Computed values

When Sc2AlGaN4 (space group P-1) (P-1 order with 80% unlike pairs) is calculated with AM05, the CBM effective mass is 0.38 mₑ.
When Zn2GaAl3O8 (space group R-3m) is calculated with MACE-MPA-0 (machine-learned potential), the Hill shear modulus is 90.42 GPa, the Hill-averaged Young's modulus is 233.1 GPa, the c11 is 325.5 GPa, the c12 is 121.3 GPa, the c13 is 102.7 GPa and the c33 is 353.4 GPa.
We ran PBEsol on CuFePt2F12 (space group P-1, No. 2) and found that its length of lattice vector a is 5.067 angstrom, its lattice parameter b is 5.451 angstrom, its c-axis lattice parameter is 8.770 angstrom, its density is 5.994 g/cm3 and its avg. NN distance r_NN is 1.955 angstrom.
Measurements on Si (P63/mmc) find a band gap of 1.2 eV (4-layer polytype, optical transmission). We ran rSCAN on hexagonal diamond Si (space group P6_3/mmc, No. 194) and found that its calculated bandgap is 0.61 eV.
We ran PBE on GeSi3O8 (space group C2/m, No. 12) (+1% biaxial strain in the (010) plane) and found that its harmonic mean of the directional hole effective masses is 1.355 mₑ, its strain-induced change in total energy is 1.996 meV per atom and its mean in-plane stress σ_∥ (positive = tensile) is 3.839 GPa.
We ran r2SCANh on In4GaAlAs6 (space group Cm) (at 4 GPa) and found that its calculated minimum direct band gap is 1.260 eV.
When Ta3Nb3Ru2C4 (space group P-3m1, No. 164) (-1% uniaxial strain along [1-100]) is calculated with PBE, the strain averaged over the two transverse directions is 0.264 %.
We ran SevenNet-l3i5 (machine-learned potential) on InScN2 (space group P4/mmm) and found that its c44 is 92.91 GPa.
We ran PET-OMat-S (machine-learned potential) on SnCSi6 (space group R3m) and found that its compression modulus is 90 GPa.
We ran r²SCAN on Cd2SeTe (space group R3m, No. 160) and found that its calculated bandgap is 0.64 eV.
We ran PET-OMat-S (machine-learned potential) on Ce4MnFe3Si4 (space group P-4m2) and found that its formation energy per atom is -0.59 eV per atom.
We ran LDA on thortveitite-type Sc2Si2O7 (+1% biaxial strain in the (001) plane) and found that its CBM effective mass is 1.99 mₑ.
When Mg2OsH6 (space group Fm-3m) (-1.5% biaxial strain in the (111) plane) is calculated with LDA (VWN), the calculated bandgap is 3.20 eV.
When HfTaC2 (space group R-3m) (+0.8% uniaxial strain along [1-100]) is calculated with PBE, the density of states within about 0.2 eV of the Fermi energy is 0.282 states/eV per atom, the mean magnitude of the group velocity on the Fermi surface is 7.370 10⁵ m/s, the strain-induced change in total energy is 1.115 meV per atom and the uniaxial normal stress (compression negative) is 3.780 GPa.
We ran SevenNet-l3i5 (machine-learned potential) on TiTaAl2 (space group P3m1) (+2.4% biaxial strain in the (0001) plane, other dimensions held) and found that its strain-induced change in total energy is 11.33 meV per atom and its mean in-plane stress σ_∥ (positive = tensile) is 4.295 GPa.
As measured, BaSnO3 (Pm-3m) has a band gap of 3.1 eV (perovskite). We ran GLLB-SC on cubic BaSnO3 (space group Pm-3m, No. 221) and found that its calculated bandgap is 2.32 eV.
We ran PBE on La4MgOS6 (space group P6_3mc, No. 186) (+3% uniaxial strain along [0001]) and found that its length of lattice vector a is 9.482 angstrom, its c-axis lattice parameter is 7.047 angstrom, its density is 4.771 g/cm3, its avg. NN distance r_NN is 2.567 angstrom, its minimum first-shell distance around S is 2.570 angstrom and its distance from sulfur to the furthest atom in its first coordination sphere is 3.044 angstrom.
We ran PBE on Lu2Ni3Si5 (space group Ibam, No. 72) (+1% uniaxial strain along [010]) and found that its density of states within about 0.4 eV of the Fermi energy is 0.276 states/eV per atom, its strain-induced change in total energy is 0.675 meV per atom and its uniaxial normal stress (compression negative) is 1.471 GPa.
We ran PBE on a sheet of TaWTe4 and found that its density of states within about 0.2 eV of the Fermi energy is 0.632 states/eV per atom.
We ran TPSS on AlB3N4 (space group Pmm2) (at 2 GPa) and found that its calculated bandgap is 2.44 eV.
When InGaPAs (space group P3m1, No. 156) is calculated with PBEsol, the mean atomic volume is 24.0 Å3/atom.
We ran PBE+D3(BJ) on Hf3ZrSe8 (space group P2/m) (-0.75% biaxial strain in the (100) plane) and found that its length of lattice vector a is 6.085 angstrom, its lattice parameter b is 7.394 angstrom, its c-axis lattice parameter is 6.393 angstrom, its density is 7.265 g/cm3, its avg. NN distance r_NN is 2.665 angstrom and its minimum first-shell distance around Se is 2.663 angstrom.
We ran PBEsol on SrTi2SnS6 (space group P4/mmm, No. 123) (at 4 GPa) and found that its length of lattice vector a is 4.629 angstrom, its c-axis lattice parameter is 9.263 angstrom, its density is 4.136 g/cm3, its avg. NN distance r_NN is 2.504 angstrom, its minimum first-shell distance around Sn is 3.241 angstrom and its distance from tin to the furthest atom in its first coordination sphere is 3.273 angstrom.
We ran SevenNet-0 (machine-learned potential) on GeSSe (space group Pc, No. 7) (remark: doubtful: it relaxed to a cell whose proportions differ from the given one's by over 8%) and found that its mean atomic volume is 27.5 Å3/atom.